Calculated properties

According to DFT-r2SCAN, Zn$_2$Cd$_5$Se$_7$ (R3m) (under biaxial strain of +1.5% in the (0001) plane) has a calculated band gap of 1.08 eV. According to MACE-MPA-0 (machine-learned potential), MnP-type zirconium monotelluride (3 GPa) has a volume of 23.8 Å³/atom. When ZrTe (Pnma) at ambient pressure is measured, the volume is 24.20 Å³/atom (293 K, diffraction). At the DFT-PBEsol level, W$_7$Ta (Immm) shows a density of states within about 0.2 eV of the Fermi level of 0.381 states/eV per atom. At the DFT-HSE06 level, CoMn$_2$Ge (P4/mmm) (remark: doubtful: it relaxed to a cell whose proportions differ from the given one's by over 8%; without LO-TO splitting) shows a top optical phonon of 245 cm-1. According to LAK, BeCP2 (I-42d) has a volume of 19.5 Å³/atom. According to DFT-r2SCAN, Cu$_3$Al$_3$SeS$_5$ (P31m) (remark: doubtful) has a hole mass (harmonic mean over directions) of 1.218 m_e. According to DFT-r2SCAN, Hf$_3$GeO$_8$ (I$\bar{4}$2m) (keeping the Hf$_3$SiO$_8$ lattice) has a calculated band gap of 5.30 eV. According to CHGNet 0.3.0 (machine-learned potential), CuUKS$_3$ (Cmcm) (under uniaxial strain of +0.5% in the [001] direction) has a volume of 23.7 Å³/atom. In experiments on unstrained CuUKS3 (Cmcm), the volume is 23.66 Å³/atom (293 K, diffraction). At the DFT-r2SCAN level, InCu$_2$ (I4/mmm) shows a density of 9.059 g/cm³, a mean distance to the nearest neighbour of 2.605 Å, a lattice constant a of 3.191 Å, a lattice constant c of 8.711 Å and a shortest distance from Cu to another atom of 2.532 Å. At the DFT (LDA) level, Ag2ZnSiS4 (Pc) shows a hole mass (harmonic mean over directions) of 0.862 m_e. According to DFT-PBEsol, HfGeO$_4$ (hafnium germanate) (Cmmm) has a volume of 10.9 Å³/atom. In experiments on HfGeO4 (I41/a), the volume is 10.34 Å³/atom (diffraction). At the vdW-DF3-opt1 level, Sn3Ga (Pm-3m) shows a density of states within about 0.2 eV of the Fermi level of 0.551 states/eV per atom.